Within MS0, ScAlN2 (P3m1) (-0.8% biaxial strain in the (0001) plane) is found to have a volume of 12.4 A^3/atom. Rh2FeAl (P4/mmm, tetragonal) was studied in HSEsol, where its volume equals 13.0 A^3/atom. Within GGA-PBEsol, ordered In0.5Ga0.5O (R-3m, rhombohedral) is found to have a volume of 12.7 A^3/atom. Experiment gives TiRu (Pm-3m) a volume of 14.42 Å³/atom (diffraction). B2 TiRu (Pm-3m) was studied in GGA-PBEsol, where its volume equals 14.1 A^3/atom. Within GGA-PBEsol, Fr2LuAgI3Br3 (Fmm2, orthorhombic) is found to have a volume of 37.5 A^3/atom. Within TM, La3Zn2Sn2 (Immm) is found to have a volume of 27.6 A^3/atom. CdHgC4N4S4 (I-4, tetragonal) was studied in MACE-MPA-0 (machine-learned potential) (remark: doubtful: it relaxed to a cell whose proportions differ from the given one's by over 8%), where its volume equals 22.2 A^3/atom. TaWRu4Pt2 (I4/mmm) was studied in r2SCAN+rVV10, where its volume equals 14.4 A^3/atom. Within PET-OMAD-S (machine-learned potential), Pd2PtTe6 (R-3, rhombohedral) is found to have a volume of 23.9 A^3/atom. Within GGA-PBEsol, Mg2LaZn2 (I4/mmm) (-2% biaxial strain in the (110) plane) is found to have a volume of 21.8 A^3/atom. Within GGA-PBEsol, YScCS (R3m) is found to have a volume of 16.5 A^3/atom. Bi2PbSnO6 (R-3, rhombohedral) was studied in BLYP, where its volume equals 18.2 A^3/atom. In the lab, SnPt3 (Pm-3m) shows a volume of 16.00 Å³/atom (diffraction). L12 SnPt3 was studied in TM, where its volume equals 16.1 A^3/atom. Within PET-OMAD-S (machine-learned potential), InGaPAs (P3m1, trigonal) (biaxial ε∥ = +0.8%, (10-10) plane) is found to have a volume of 24.3 A^3/atom. As measured, unstrained YSi2 (P6/mmm) has a volume of 17.71 Å³/atom (diffraction). ThSi2-type yttrium disilicide (I41/amd, tetragonal) (+1.5% uniaxial deformation along [100]) was studied in GGA-PBEsol, where its volume equals 18.8 A^3/atom. Within optB88-vdW, Cd3HgS2Se2 (R3m, rhombohedral) (biaxial ε∥ = +1%, (10-10) plane) is found to have a volume of 28.6 A^3/atom. ordered MgS0.5Te0.5 (R3m, rhombohedral) (biaxial ε∥ = +1.5%, (0001) plane) was studied in AM05, where its volume equals 29.0 A^3/atom. Within GGA-PBEsol, PbCd3S4 (Cm, monoclinic) (biaxial ε∥ = +2%, (100) plane) is found to have a volume of 25.8 A^3/atom. Within PET-OMat-S (machine-learned potential), RbSrSb (P4/nmm, tetragonal) is found to have a volume of 46.6 A^3/atom. Within GGA-PBEsol, Cs2PbF6 (P-3m1) (at 6 GPa) is found to have a volume of 16.8 A^3/atom. Within GGA-PBEsol, Zr2PdIn (P4/mmm, tetragonal) is found to have a volume of 19.5 A^3/atom. Within PET-OMat-S (machine-learned potential), Ag2GeSTe2 (Cmc21, orthorhombic) is found to have a volume of 28.7 A^3/atom. Within GFN1-xTB (tight binding), B3PN2 (Cmcm, orthorhombic) is found to have a volume of 10.8 A^3/atom. Within r²SCAN, MgTi2O4 (Fd-3m) (+2% uniaxial strain along [001]) is found to have a volume of 10.8 A^3/atom.